AlO4V in I-43d by hybrid DFT (HSE06) → calculated minimum direct band gap 5.27 eV
Sb2O5 in C2/c by hybrid DFT (HSE06) → calculated minimum direct band gap 2.47 eV, calculated band gap including spin-orbit coupling 2.44 eV, D_calc 6.68 g/cc, E_hull (compound itself excluded from the hull) -96 meV per atom; vs measured: density = 6.7 g/cm³; Sb2O5 (phase not stated): band gap = 3.0 eV (anodic passive film on the metal)
ZnCo2F6 in P42/mnm by hybrid DFT (HSE06) → calculated minimum direct band gap 4.82 eV, D_calc 4.65 g/cc, E_hull (compound itself excluded from the hull) 0 meV per atom
Be4O5Zn in P2_1 by hybrid DFT (HSE06) → calculated minimum direct band gap 6.82 eV
CuF16RbSc2Zr2 in P-1 by hybrid DFT (HSE06) → calculated minimum direct band gap 4.03 eV, calculated band gap including spin-orbit coupling 4.00 eV, D_calc 4.21 g/cc, E_hull (compound itself excluded from the hull) 56 meV per atom
Mg2PdTe2 in I-42d by hybrid DFT (HSE06) → calculated minimum direct band gap 0.60 eV, calculated band gap including spin-orbit coupling 0.47 eV
Ge2Sb4Sr3 in P2_1/c by r²SCANh → calculated minimum direct band gap 1.18 eV, D_calc 4.97 g/cc, E_hull (compound itself excluded from the hull) 22 meV per atom
layered LiCoO2 in R-3m by DFT (r2SCAN) → calculated minimum direct band gap 1.96 eV
GeS in P2_1/m by r²SCAN+rVV10 → calculated minimum direct band gap 0.85 eV, calculated band gap including spin-orbit coupling 0.77 eV; vs measured: GeS (B16, Pnma): band gap = 1.77 eV; GeS (Pnma): smallest direct gap = 1.59 eV (single crystal, 295 K, photoreflectance)
Cl3PbRb in Pnma by hybrid DFT (HSE06) → calculated minimum direct band gap 3.41 eV, calculated band gap including spin-orbit coupling 2.35 eV
brownmillerite Sr2In2O5 in Ima2 by hybrid DFT (HSE06) → calculated minimum direct band gap 2.31 eV, calculated band gap including spin-orbit coupling 2.31 eV
inverse spinel Fe2NiO4 in Imma by hybrid DFT (HSE06) → calculated minimum direct band gap 3.00 eV
WP12O24 in C2/m by hybrid DFT (HSE06) → calculated minimum direct band gap 4.31 eV, calculated band gap including spin-orbit coupling 4.19 eV
BaMg5Nb5O21P in P1, spin polarisation off by r²SCANh → calculated minimum direct band gap 4.98 eV, D_calc 4.16 g/cc
BaMg4Te5 in P2_13 by hybrid DFT (HSE06) → calculated minimum direct band gap 3.06 eV
CoO12Rb2Te3 in R-3m by r²SCANh → calculated minimum direct band gap 1.99 eV, D_calc 5.45 g/cc, E_hull (compound itself excluded from the hull) -21 meV per atom
CeO6Ti2 in C2/m by hybrid DFT (HSE06) → calculated minimum direct band gap 3.90 eV; vs measured: band gap = 2.7 eV
BeS4Sc2 in Pnma by hybrid DFT (HSE06) → calculated minimum direct band gap 2.80 eV
double perovskite AlNbO6Sr2 by hybrid DFT (HSE06) → calculated minimum direct band gap 4.61 eV, calculated band gap including spin-orbit coupling 4.58 eV, D_calc 5.54 g/cc, E_hull (compound itself excluded from the hull) -30 meV per atom
CaLiMgN3Si in C2/m by HSEsol → calculated minimum direct band gap 4.50 eV, D_calc 2.96 g/cc, E_hull (compound itself excluded from the hull) 45 meV per atom
SeSn in Cmcm by HSE06+D3 → calculated minimum direct band gap 0.56 eV, calculated band gap including spin-orbit coupling 0.21 eV, D_calc 6.60 g/cc, E_hull (compound itself excluded from the hull) 12 meV per atom; vs measured: SeSn (Pnma): density = 6.2 g/cm³; SeSn (orthorhombic (GeS-type, Pnma)): smallest direct gap = 1.07 eV (single crystal, 20 K, photoreflectance), band gap = 0.89 eV (single crystal, 300 K, optical absorption)
AlGa2N3 in Cmc2_1 by hybrid DFT (HSE06) → calculated minimum direct band gap 4.06 eV; vs measured: AlGa2N3 (alloy, P63mc): band gap = 4.09 eV (film, photoluminescence peak)
chalcopyrite-type P2SnZn by HSEsol → calculated minimum direct band gap 1.74 eV, D_calc 4.61 g/cc, E_hull (compound itself excluded from the hull) -15 meV per atom; vs measured: band gap = 1.45 eV (chalcopyrite, 300 K, direct, undoped), density = 4.53 g/cm³ (chalcopyrite, from lattice constants)
As2Cs3Lu in Ibam by hybrid DFT (HSE06) → calculated minimum direct band gap 1.15 eV, calculated band gap including spin-orbit coupling 1.15 eV
Ge8HfSe24Si3 in P1 by hybrid DFT (HSE06) → calculated minimum direct band gap 2.26 eV
AgAlBe2O4 in P-3m1 by hybrid DFT (HSE06) → calculated minimum direct band gap 4.00 eV, calculated band gap including spin-orbit coupling 3.45 eV
CaO4Rb2Sn in Pbcn by hybrid DFT (HSE06) → calculated minimum direct band gap 4.18 eV
Al2H4P4Zn in I-4 by HSEsol → calculated minimum direct band gap 3.42 eV, D_calc 2.29 g/cc, E_hull (compound itself excluded from the hull) 34 meV per atom
As3BiCa4Sr12Te10 in Pm by hybrid DFT (HSE06) → calculated minimum direct band gap 0.73 eV, calculated band gap including spin-orbit coupling 0.49 eV
Cu3TaTe4 in P-43m by hybrid DFT (HSE06) → calculated minimum direct band gap 2.28 eV, calculated band gap including spin-orbit coupling 1.66 eV
Ba3Mo2O9 in R-3c by hybrid DFT (HSE06) → calculated minimum direct band gap 4.27 eV, calculated band gap including spin-orbit coupling 4.21 eV
Al2As2Ba in P6_3/mmc by hybrid DFT (HSE06) → calculated minimum direct band gap 1.02 eV, calculated band gap including spin-orbit coupling 0.23 eV